## diindium trioxide in C2/m, No. 12
revPBE results
volume: 14.0 Å³ per atom
experiment: In2O3 (R-3c): volume 12.61 Å³/atom (diffraction)